[LDA] BaNaP6 in Cm, no. 8, Ta-for-Na substitution, 1 in 4: density of states within about 0.4 eV of the Fermi energy = 0.299 states/eV per atom
[PW91] (110)-oriented PbSnTe2 surface in P4/mmm, no. 123, 13.0 Å film: computed minimum direct band gap = 0.764 eV
[PBE] SnGe in F-43m, neutral Sn-on-Ge antisite, 32-atom cell: mean outward displacement of first-shell atoms from the defect site = 0.128 angstrom, largest host-atom relaxation distance = 0.128 angstrom
[PBE] AsGa in P3m1, no. 156, Cd-for-Ga substitution, 1 in 18 (remark: doubtful): ΔE_sub = 0.96 eV
[PBE] Nb2As3P in C2/m, (100) surface, 9.2 Å film: work function Φ = 4.75 eV
[PET-OMat-S (machine-learned potential)] (010)-oriented SSb2Te2 surface in C2/m, no. 12, 4.1 Å film (remark: doubtful: the cells may differ in a second way, such as a distortion that only some of them made, so their differences needn't come from the stated change): specific surface energy = 0.08 J/m^2
[PBEsol] CoFeNi in Imm2, no. 44: density of states within about 0.2 eV of the Fermi energy = 1.123 states/eV per atom, ⟨vF⟩ = 2.480 10⁵ m/s, spin polarisation near the Fermi level = -66.19 %, maximum local spin moment = 2.498 Bohr magnetons
[HSE06@PBE] SrAl2B2O7 in R32: computed largest energy gap near the Fermi level = 6.429 eV, computed E_gap (HOMO-LUMO) = 6.429 eV
[PBE+D3(BJ)] β-InSe in P63/mmc, sheet, 1 layer: electron affinity = 4.41 eV [experimental value: InSe (layered, R3m): electron affinity = 4.45 eV (few layers)]
[r2SCAN] BGaP2 in R3m, no. 160, neutral vacancy on the P sublattice (next to 3 B and 1 Ga), 28-atom cell: maximum local spin moment = 0.054 Bohr magnetons
[PBEsol] Fe4ScY in F-43m, no. 216, neutral vacancy on the Y sublattice, 24-atom cell: density of states within about 0.4 eV of the Fermi energy = 1.044 states/eV per atom, spin polarisation near the Fermi level = -18.65 %, total spin magnetic moment of the cell = 22.43 Bohr magnetons, maximum local spin moment = 1.795 Bohr magnetons
[PBE] Al, (111) slab, about 12 Å thick, with Ti for the outermost Al: mean NN distance = 2.790 angstrom, vertical distance between the top and bottom atoms = 9.063 angstrom, substituent–host NN distance in the slab = 2.781 angstrom
[PET-OMAD-S (machine-learned potential)] SnSi2CGe2 in I-4m2, (100) surface, 3.7 Å film: specific surface energy = 0.74 J/m^2
[PBE] GeSe3SnTe, 2D form: heat of formation = -0.15 eV atom⁻¹
[PBE] OS3Zn4 in P-43m, no. 215: volume = 18.0 Å³ per atom
[PBEsol] CoFe2O3, (001) slab, about 13 Å thick, with Sn for the outermost Fe: work function Φ = 3.98 eV
[PBE] MoSe4Zr in P-6m2, no. 187 (remark: doubtful): density of states within about 0.4 eV of the Fermi energy = 0.247 states/eV per atom
[PBE] TeCrO6 in Pm, sheet, 1 layer (remark: doubtful): electron affinity = 6.97 eV
[PBE] Br3CsSn in R-3m, no. 166: a = 8.335 angstrom, lattice parameter c = 10.20 angstrom, mass per unit volume = 3.987 g/cm3, mean NN distance = 3.190 angstrom, avg. distance from Cs to its 12 NNs = 4.167 angstrom
[PBE] Li2MnCoAs2 in P-4m2, Sn substituting for As, 12.5% Sn (remark: doubtful): a = 3.821 angstrom, lattice parameter c = 6.329 angstrom, avg. dopant–NN distance (9 neighbors) = 2.714 angstrom, volume change per atom = 2.350 %
[PBEsol] FeB-type MnB in Pnma, (001) surface, 8.1 Å film: magnetic moment per atom = 0.76 Bohr magnetons per atom
[PBEsol] (110)-oriented thortveitite-type As2Cd2O7 surface in C2/m, no. 12, 11.1 Å film: electron affinity = 5.58 eV
[LAK] GaB5P3As3 in P3m1: density of states within about 0.4 eV of the Fermi energy = 0.099 states/eV per atom
[MACE-MPA-0 (machine-learned potential)] GaAl3As4 in R3m, (11-20) surface, 4.0 Å film: specific surface energy = 0.61 J/m^2